Mg3Zn2O5 (space group C2/m) | PBEsol | ΔE_f -2.21 eV per atom
ordered ZrSnS1.5Se2.5 (space group No. 1), neutral missing zirconium atom (VZr) (next to 2 S and 4 Se), 24-atom cell | HSEsol | theoretical largest energy gap near the Fermi level 1.202 eV | theoretical HOMO-LUMO energy gap ΔE_HL 1.202 eV
TaN (space group P63/mmc) | AM05 | electronic DOS in a window of about ±0.2 eV centered on the Fermi energy 0.170 states/eV per atom | mean magnitude of the group velocity on the Fermi surface 4.441 10⁵ m/s
ordered In0.25Ga0.25Al0.5P0.75As0.25 (space group No. 46) | PBE | ΔE_f -0.43 eV per atom
beta-Ga2O3, nitrogen substitutional on oxygen (NO) (site 3 of 3), 1 in 18 | PBE | net magnetic moment of the simulation cell (spin only) 1 μB | highest spin moment of any atom 0.748 μB
TlGaTe2 (space group I4/mcm), (101) surface, 5.3 Å film | PBEsol | ionisation energy 4.88 eV
ordered ZnS0.75Se0.25 (space group No. 38), phosphorus substitutional on selenium (PSe), 1 in 4 | PET-OMat-S (machine-learned potential) | substitution energy 1.63 eV
Be-Ti-V compound Be4TiV (space group No. 216), neutral missing titanium atom (Va_Ti), 24-atom cell, from the pure elements | revPBE (remark: doubtful: it includes the strain energy of another functional's geometry) | formation enthalpy 3.18 eV
Ta-W compound TaW (space group No. 65), (100) slab, 6.5 Å film | PBE | mean nearest-neighbor separation 2.664 angstrom | slab thickness between the outermost nuclei 4.726 angstrom | min. internuclear distance 2.652 angstrom
Pt4Tl2Bi3I3 (space group Cm), sheet, 2 layers | r2SCAN+D3(BJ) | cleaving energy 0.45 J m-2
zirconium vanadium carbide ZrVC2 (space group No. 166) | PBEsol | electronic DOS in a window of about ±0.4 eV centered on the Fermi energy 0.414 states/eV per atom
ordered K0.5Na0.5GaTe2 (space group No. 97) | PET-OMAD-S+D3(BJ) (machine-learned potential) | bulk modulus B 28 GPa
SnSi3O8 (space group P2/m), N substituting for O (site 4 of 4), 12.5% N | r2SCAN | net magnetic moment of the simulation cell (spin only) 1 μB | highest spin moment of any atom 0.589 μB
bcc Fe, substitutional niobium (NbFe), 1 in 32 | PBEsol | electronic DOS in a window of about ±0.4 eV centered on the Fermi energy 0.879 states/eV per atom | spin polarization ratio near the Fermi energy 28.07 % | net magnetic moment of the simulation cell (spin only) 65.17 μB | highest spin moment of any atom 2.295 μB
Fe-Co compound FeCo3 (space group No. 187), (11-20) slab, 3.7 Å film | PBEsol | electronic DOS in a window of about ±0.2 eV centered on the Fermi energy 1.119 states/eV per atom | highest spin moment of any atom 2.874 μB
InGa2AlP4 (space group P-4m2), neutral In-on-Ga antisite, 32-atom cell | HSE06@PBE | theoretical largest energy gap near the Fermi level 2.092 eV | theoretical HOMO-LUMO energy gap ΔE_HL 2.092 eV
ZrHfBr5Cl (space group Cm) | rev-vdW-DF2 | atomic volume 29.4 Å^3/atom
CuPt-ordered In0.5Ga0.5As(11-20) (space group No. 160), 4.2 Å film | PBEsol | CBM depth below vacuum 3.66 eV
θ-Al2Cu(101), 9.4 Å film | LDA (remark: doubtful: it includes the strain energy of another functional's geometry) | surface formation energy 1.39 J m-2
indium bromide InBr (space group No. 63) | LDA | atomic volume 29.1 Å^3/atom [experiment: volume = 32.67 Å³/atom (diffraction)]
sodium tantalum nitride NaTaN2 (space group No. 166) | SevenNet-0 (machine-learned potential) | atomic volume 12.2 Å^3/atom
ordered Sn0.5Ge0.5Sb2Se4 (space group No. 8) | PET-OMat-S+D3(BJ) (machine-learned potential) | bulk modulus B 41 GPa
θ-Al2O3, neutral missing oxygen atom (VO) (site 2 of 3), 30-atom cell, O-rich | PBEsol | formation enthalpy 6.32 eV
ordered LiBr0.5Cl0.5 (space group No. 123) | PBEsol (remark: doubtful: it includes the strain energy of another functional's geometry) | enthalpy of mixing ΔH_mix from the Fm-3m end members LiCl and LiBr 15.19 meV per atom